DFT results

beta-indium monochloride
functional: MS2
computed energy band gap: 1.43 eV

YPS (Y$_2$Si$_2$O$_7$) [C2/m, no. 12], lattice fixed to that of Sc$_2$Si$_2$O$_7$
functional: HSE06
computed energy band gap: 7.03 eV

ZrWSeTe$_3$ [P3m1, no. 156]
functional: rVV10
computed energy band gap: 0.00 eV

Ti$_5$Al$_2$ intermetallic [C2/m, no. 12], at p = 12 GPa
functional: HSE06
computed energy band gap: 0.00 eV

In2IClBr4 [P1]
functional: r²SCAN+rVV10
computed energy band gap: 2.83 eV

calcium magnesium oxide Ca$_3$MgO [Pm$\bar{3}$m, no. 221], lattice fixed to that of Ba$_3$MgO
functional: r²SCAN+D3(BJ)
computed energy band gap: 0.00 eV

Al3As2Sb [I-4m2], -4.5% biaxial strain in the (001) plane
functional: PBEsol
computed energy band gap: 0.64 eV

CaCu2Ag2 [I4/mmm]
functional: HSEsol+SOC
computed energy band gap: 0.00 eV

GaBP2 [P3m1]
functional: PBEsol
computed energy band gap: 0.00 eV

sodium tetrachlorozincate (Na$_2$ZnCl$_4$) [Cmmm, no. 65]
functional: DD-RSH-CAM
computed energy band gap: 8.08 eV

AgAlSTe [Cc]
functional: HSE06
computed energy band gap: 2.41 eV

W$_4$S$_3$Se$_5$ [P3m1, no. 156], -2.4% equibiaxial strain in (0001)
functional: HSE06+D3(BJ)
computed energy band gap: 1.08 eV

indium gallium aluminum antimonide In$_2$Ga$_2$AlSb$_5$ [I$\bar{4}$m2, no. 119]
functional: HISS
computed energy band gap: 1.17 eV

Si4S7O [P1]
functional: r2SCAN
computed energy band gap: 2.86 eV

wurtzite indium monoantimonide, strained +1.5% in shear between [0001] and [1$\bar{1}$00]
functional: HSE06
remark: doubtful: the gap is so narrow that the bands may be crossed or inverted
computed energy band gap: 0.11 eV
measured: unstrained InSb (ZnS type, F-43m): band gap = 0.17 eV (298 K)

zirconium hafnium niobium selenide Zr$_2$HfNbSe$_8$ [C2/m, no. 12]
functional: r²SCAN+rVV10
computed energy band gap: 0.00 eV

Zn$_3$AsBrCl$_2$ [Pm, no. 6]
functional: B1WC
computed energy band gap: 2.04 eV

Hf$_2$TiSiC$_4$ [P3m1, no. 156], at p = 2 GPa
functional: HSE06
computed energy band gap: 1.57 eV

gold tin antimonide AuSnSb [P3m1, no. 156], at p = 1.5 GPa
functional: HSE06
computed energy band gap: 0.00 eV

calcium magnesium selenide CaMgSe$_2$ [P$\bar{4}$m2, no. 115]
functional: DD-RSH-CAM
computed energy band gap: 4.23 eV

magnesium indium aluminum sulfide Mg$_3$InAlS$_6$ [R3m, no. 160]
functional: evGW0@r²SCAN
computed energy band gap: 2.04 eV

magnesium zinc oxide Mg$_3$ZnO$_4$ [P3m1, no. 156]
functional: HSE06
computed energy band gap: 3.74 eV

strontium tin sulfide Sr$_2$SnS$_3$ [C2/c, no. 15]
functional: HSE06
computed energy band gap: 2.61 eV

gadolinium orthogallate (GdGaO$_3$) [C2/m, no. 12]
functional: HISS
computed energy band gap: 5.74 eV

Sc$_2$SbS [R3m, no. 160]
functional: mBEEF
computed energy band gap: 0.00 eV

Ba2Tl2O5 [Ima2]
functional: r2SCAN
computed energy band gap: 0.00 eV

RhPt$_2$Zn intermetallic [C2/m, no. 12]
functional: HSE06
computed energy band gap: 0.00 eV

AgBC4N4 [P-43m], -1% uniaxial strain along [001]
functional: PBEsol
computed energy band gap: 4.16 eV

VRuIrGa [F-43m]
functional: PBEsol+DMFT
computed energy band gap: 0.00 eV

cadmium mercury selenide Cd$_3$Hg$_2$Se$_5$ [R3m, no. 160], lattice fixed to that of Cd$_3$Hg$_2$S$_5$
functional: r2SCAN
computed energy band gap: 0.31 eV

KMgBi intermetallic [P4/nmm, no. 129], at p = 4 GPa
functional: GW (G0W0@r²SCAN)
computed energy band gap: 1.83 eV
measured: KMgBi (P4/nmm) at ambient pressure: band gap = 0.02 eV (single crystal, 5.2 K, scanning tunnelling spectroscopy)

Sn3Se4Te2 [P3m1]
functional: r²SCAN+D3(BJ)-ATM+SOC
computed energy band gap: 0.00 eV